Calculations on AlN grown in a hydrogen ambient (10^0 bar, 1100 °C, anion share 1) with Mg at a doping level of 10^17.9 cm⁻³ with our DFT code (r2SCAN) (remark: hydrogen from H2 or its compound with the anion, whichever gives it the lower chemical potential) yield a Fermi level at 300 K of 0.212 eV, an acceptor level above the valence band maximum of 0.309 eV and a common logarithm of the compensating charge per cubic centimetre of 14.19. With DFT (r2SCAN), we obtain for the (111) Ba₂RhTaO₆ surface (No. 225) an E_surf of 1.56 J/m2. With DFT (r2SCAN), we obtain for silver indium diphosphate (No. 14) a ΔEf of -2.04 eV per atom. With PET-MAD, on structures that it relaxed and DFT didn't, we obtain for the (101) LaCuGa surface (No. 62) (remark: on (101), nearest to Cu) a MLIP activation barrier Ea for N₂ dissociation from the gas phase at MLIP-optimized geometries of 0.51 eV, a MLIP activation barrier Ea for dissociation of adsorbed N₂ at MLIP-optimized geometries of 1.12 eV, a MLIP transition-state energy for N₂ dissociation on MLIP-relaxed structures of 0.51 eV and a MLIP energy of adjacent coadsorbed N₂ fragments (MLIP-relaxed structures) of -0.89 eV. Calculations on Cu₃CdGaS₄ (No. 42) with DFT (r2SCAN) yield a magnetic moment of 0.00 μB per atom. Calculations on BaBe₄Si₃ (No. 123) with DFT (r2SCAN) yield a theoretical density of 3.21 g/cm3, an E_hull (compound itself excluded from the hull) of 232 meV/atom, a cohesive energy of the solid of 3.84 eV per atom and a N(EF) of 0.32 per eV per atom. Calculations on Al2O3: α-Al2O3 with 4 N added and 2 O removed, in charge state −2, structure 01bd7c with our DFT code (PBEsol) yield a ΔE vs. initial structure of -0.68 eV. Calculations on Ir(111), 150 °C, 100 Pa with our DFT code (PBE) yield a lowest swap energy with the first subsurface layer of 0.00 eV, an Ea(O + H) of 1.05 eV and a log10 of the time to clean the surface in seconds of -0.71. With r2SCAN+U, at the ground state's structure, we obtain for strontium aluminum fluoride (No. 15) an estimated depth of the Eu²⁺ 5d level below the conduction band minimum of 0.26 eV. With vdW-DF3-opt2, we obtain for PdS6Cl2 (R-3m) (no spin) a ΔEf of -0.14 eV per atom. With VASP (PBEsol), we obtain for GaP doped to 10^19 cm⁻³ with zinc and grown at 1000 °C with the anion chemical potential a fraction 0.58 of the way from the anion-poor to the anion-rich limit a log₁₀(p/cm⁻³) of 19.00, an acceptor level above the valence band maximum of 0.0404 eV and a dopant chemical potential relative to saturation of -0.783 eV. Calculations on a sample of SnSe grown at 300 °C (anion share 1) with 10^20 Na and 10^19.4 Pb dopant atoms per cubic centimeter with VASP (PBEsol with hybrid band edges) (remark: in holes, at the solubility limit) yield a log10 of the maximum achievable doping in cm⁻³ of 19.42. Calculations on Ga-doped Si with a doping level of 10^19.3 cm⁻³ and a growth temperature of 950 °C with our DFT code (r2SCAN) yield a log₁₀(p/cm⁻³) of 19.30, an acceptor level above the valence band maximum of 0.0398 eV, a log₁₀ solid solubility (cm⁻³) of 20.18 and a dopant chemical potential relative to saturation of -0.353 eV. Calculations on the (101̄2) RbAuTe surface (No. 194) with DFT-PBE yield an E_surf of 0.24 J/m2. Calculations on NiIn₂ (No. 140) with DFT (r2SCAN) yield a magnetic moment of 0.00 μB per atom. With VASP (PBEsol), we obtain for 4H-SiC grown at T = 1600 °C with anion share 0.7 and doped with Al to 10^19.2 cm^-3 a log₁₀(p/cm⁻³) of 18.44, an acceptor level above the valence band maximum of 0.160 eV, a common logarithm of the compensating charge per cubic centimetre of 13.76, a log₁₀ solid solubility (cm⁻³) of 20.09 and a dopant chemical potential relative to saturation of -0.614 eV. Calculations on Ti₂Nb₂CuZn (No. 99) with DFT (r2SCAN) yield a magnetic moment of 0.00 μB per atom. With r2SCAN+rVV10, we obtain for TaTc (No. 221) a volume per atom of 15.8 Å3/atom. Experimentally, it has a volume of 15.96 Å³/atom (diffraction). Calculations on the (001) surface of LaSnTe3 (P4/nmm) with r2SCAN+rVV10 yield an E_surf of 0.27 J/m2. With hybrid DFT (HSE06), we obtain for Cs₂AgRhCl₆ (No. 225) a computed electronic band gap of 2.28 eV. With DFT (r2SCAN), we obtain for lithium indium diselenide (No. 166) a magnetic moment of 0.00 μB per atom. Calculations on interstitial H in LiLaSiSe₄ (No. 40) with the study of a defect (r2SCAN+rVV10, against HSE06's band edges) yield a defect formation enthalpy at mid-gap EF under the growth conditions most favourable to the defect of 1.71 eV and a H⁺ interstitial formation energy at the valence band edge of 0.37 eV. Calculations on Ca₂Zr₅N₈ (No. 12) with DFT (r2SCAN) yield a volume per atom of 13.4 Å3/atom. With DFT-PBEsol, we obtain for Ra₅Sc₄O₁₁ (No. 9) (compare: mixture) a GGA-PBEsol atomic volume of 17.47 Å3/atom and a PBEsol formation energy of -3.039 eV per atom. With DFT (r2SCAN), we obtain for Ta₇AsSe₂ (No. 11) a volume per atom of 18.5 Å3/atom. Calculations on Ge₂TeS₃ (No. 5) with r2SCAN+rVV10 yield a computed electronic band gap of 1.72 eV. With DD-r2SCANH with spin-orbit coupling, we obtain for KSrVO4 (Pnma) an energy by which the lowest direct gap exceeds the band gap with the DD-r2SCANH functional of 0.00 eV. Calculations on Cu/Ru(0001) under −1% strain at 70 °C and 10 Pa with RPBE yield a lowest swap energy with the first subsurface layer of 1.44 eV and an Ea(O + H) of 1.19 eV. Calculations on Nd3Cu4Si4 (Immm) with DFT (r2SCAN) yield a theoretical density of 6.68 g/cm3, an E_hull (compound itself excluded from the hull) of 63 meV/atom and a N(EF) of 0.22 per eV per atom. With DFT (r2SCAN), we obtain for AcPtInSn₂ (No. 129) a theoretical density of 9.63 g/cm3, an E_hull (compound itself excluded from the hull) of 127 meV/atom, a cohesive energy of the solid of 4.26 eV per atom and a N(EF) of 0.40 per eV per atom. Calculations on PbSO3 (P21/m) with r2SCAN+rVV10 yield a theoretical density of 6.61 g/cm3 and an E_hull (compound itself excluded from the hull) of 97 meV/atom. In the lab, it shows a density of 6.37 g/cm³ (scotlandite). With DFT (r2SCAN), we obtain for Au₂PbP₂ (No. 63) a volume per atom of 21.1 Å3/atom. When it is measured, the volume is 20.64 Å³/atom (diffraction).